DFT results

YSc<sub>4</sub>AlN<sub>6</sub> (#10) / PBEsol / volume: 11.3 Å³ per atom
TiNi3 (Pmmn) / r2SCAN / volume: 11.5 Å³ per atom; vs experiment: TiNi3 (P63/mmc): volume 11.67 Å³/atom (diffraction)
Cd<sub>2</sub>MoWO<sub>8</sub> (#82) / HSE06 / volume: 12.7 Å³ per atom
LaCuAl (#187) / rev-vdW-DF2 / volume: 22.4 Å³ per atom
Zr<sub>2</sub>Ti<sub>2</sub>Ru<sub>3</sub>N<sub>7</sub> (#160) / HSE06 / volume: 10.1 Å³ per atom
TiMo2Al2 (P4/mbm) / optB88-vdW / volume: 15.6 Å³ per atom
trigonal O₂PbS₂SrZn₂ (P3m1) / vdW-DF3-opt2 / volume: 19.2 Å³ per atom
Hf<sub>2</sub>ZrVN<sub>4</sub> (#47), at a pressure of 6 GPa / HSE06 / volume: 11.0 Å³ per atom
PdAg (P21/m) / r2SCAN / volume: 16.0 Å³ per atom
La<sub>2</sub>Pd<sub>4</sub>Pt<sub>2</sub>In (#12) / PET-OMat-S (machine-learned potential) / volume: 20.4 Å³ per atom
Cu<sub>2</sub>PtNiAl<sub>4</sub> (#74) / MACE-MPA-0 (machine-learned potential) / volume: 13.2 Å³ per atom
Fe<sub>4</sub>CoNi<sub>2</sub> (#42), ε<sub>biax</sub> = +3% in the (001) plane / PET-OMat-S (machine-learned potential) / volume: 11.7 Å³ per atom
Sc2ZrNiCu2Al3 (Amm2) / PBEsol / volume: 16.0 Å³ per atom
Ti<sub>3</sub>TaMn<sub>4</sub> (#47) / PET-OMat-S (machine-learned potential) / volume: 13.6 Å³ per atom
TaSn<sub>2</sub>S<sub>6</sub> (#148) / rVV10 / volume: 23.3 Å³ per atom
SrCd<sub>5</sub>Bi<sub>4</sub> (#164), -1% strain applied along the [11-20] axis / PBEsol / volume: 29.9 Å³ per atom
TaWSSe<sub>3</sub> (#164), at a pressure of 4 GPa / rVV10 / volume: 20.0 Å³ per atom
C2Cl4N3P (Cmcm) / rVV10 / volume: 19.0 Å³ per atom
ordered Al<sub>0.5</sub>Ga<sub>1.5</sub>O<sub>3</sub> (#146), ε<sub>biax</sub> = +3% in the (0001) plane / PBEsol / volume: 9.8 Å³ per atom
GaAl<sub>5</sub>P<sub>4</sub>As<sub>2</sub> (#8), ε<sub>biax</sub> = +2% in the (001) plane / GFN1-xTB (tight binding) / volume: 22.1 Å³ per atom
CdSc<sub>4</sub>P<sub>4</sub>Se (#160) / PBEsol / volume: 25.8 Å³ per atom
2H-WSSe (#186) / r2SCAN+rVV10 / volume: 19.2 Å³ per atom
Ti<sub>4</sub>Mn<sub>3</sub>Fe (#123) / PET-OMat-S (machine-learned potential) / volume: 13.2 Å³ per atom
Co<sub>2</sub>NiIn<sub>2</sub> (#160) / PET-OMat-S (machine-learned potential) / volume: 14.9 Å³ per atom
SnS (I4/mmm) / PBEsol / volume: 25.6 Å³ per atom; vs experiment: SnS (Pnma): volume 24.54 Å³/atom (diffraction)
C4H8N2O3 (P21), at 2 GPa / rVV10 / volume: 7.4 Å³ per atom; vs experiment: C4H8N2O3 (P21) at ambient pressure: volume 8.03 Å³/atom (90 K, diffraction)
Nb<sub>5</sub>Cu<sub>2</sub> (#139) / r2SCAN / volume: 16.4 Å³ per atom
InAl<sub>5</sub>P<sub>6</sub> (#21), ε<sub>biax</sub> = -0.75% in the (001) plane / r2SCAN / volume: 21.1 Å³ per atom
C6H10Cl4N4Pt (P-1), at 0.5 GPa / r2SCAN+D3(BJ) / volume: 11.9 Å³ per atom; vs experiment: C6H10Cl4N4Pt (P-1) at ambient pressure: volume 12.77 Å³/atom (293 K, diffraction)
Cu<sub>2</sub>VGaO<sub>4</sub> (#187) / MACE-MPA-0 (machine-learned potential) / volume: 11.7 Å³ per atom
PbCd2SeTe2 (P3m1), at 2 GPa / PET-OMAD-S (machine-learned potential) / volume: 33.7 Å³ per atom
La<sub>5</sub>AgS<sub>8</sub> (#82) / optB88-vdW / volume: 23.9 Å³ per atom